Calculated properties

* γ-titanium aluminide, at a pressure of 6 GPa: DFT (r2SCAN) intrinsic resistivity at 300 K 15.5 μΩ·cm; vs expt.: TiAl (phase not stated) at ambient pressure: resistivity = 48.5 μΩ cm (fused sample)
* Mg₃Sb₂ (magnesium antimonide) (#164): DFT-PBEsol unit-cell parameter a 4.554 Å, unit cell dimension c 7.187 Å, density 4.070 g/cm^3, average nearest-neighbor distance 2.877 Å; vs expt.: a = 4.563, c = 7.234 Å (300 K, synchrotron powder XRD), density = 4 g/cm³ (hexagonal)
* VHf₂CN₂ (#156): DFT (r2SCAN) C33 454.6 GPa, C44 187.5 GPa, direction-averaged ω_p 4.130 eV, free-carrier plasma energy in the ab plane 4.709 eV, intraband plasma frequency ω_p (E ∥ c) 2.612 eV, mean ρ_0 × λ over crystal directions 13.09 10⁻¹⁶ Ω m²
* villiaumite (sodium fluoride), at a pressure of 6 GPa: DFT (LDA) Hill shear modulus 43.74 GPa, Hill-averaged Young's modulus 112.7 GPa, C11 199.6 GPa, C12 33.48 GPa, C44 27.62 GPa; vs expt.: NaF (Fm-3m) at ambient pressure: shear modulus = 30.7 GPa, Young's modulus = 77 GPa (polycrystal, 298 K), C11 = 96 GPa (single crystal, 298 K, adiabatic), C12 = 24.3 GPa (295 K), C44 = 28.1 GPa (295 K)